Calculated properties

r2SCAN run on KRhF₆ (R3̄, no. 148), under an applied pressure of 5 GPa finished: largest spin moment on one atom = 1.095 μB
LDA run on Ba₂LaRuO₆ (R3̄, no. 148), biaxially strained by +1.5% in the (0001) plane, cell otherwise fixed (remark: not the ground state) finished: largest spin moment on one atom = 1.847 μB; vs expt.: unstrained Ba2LaRuO6 (P-1): ordered moment = 1.96 μB (powder, for Ru, neutron diffraction)
PBEsol+SOC run on PbFe2I6 (C2/m) finished: largest spin moment on one atom = 3.379 μB, largest orbital moment on one atom, in size = 0.166 μB
HSE06 run on corundum V2O3 (R-3c), -2% biaxial strain in the (10-10) plane finished: largest spin moment on one atom = 1.650 μB; vs expt.: unstrained V2O3 (R-3c): ordered moment = 1.2 μB (for V)
r2SCAN run on Rb₄IrO₄ (C2/m, no. 12) finished: largest spin moment on one atom = 1.361 μB
HSE06 run on gadolinium disilicate (C2/m, no. 12), biaxial ε_∥ = -0.75%, (100) plane finished: largest spin moment on one atom = 6.931 μB, energy relative to the unstrained cell = 0.894 meV/atom, mean in-plane stress, positive in tension = -1.416 GPa
rVV10 run on Li₂ReCl₆ (R3̄, no. 148) finished: largest spin moment on one atom = 2.012 μB
mBEEF run on spinel nickel orthogermanate finished: largest spin moment on one atom = 1.667 μB; vs expt.: ordered moment = 2.2 μB (cubic, for Ni, 4.2 K)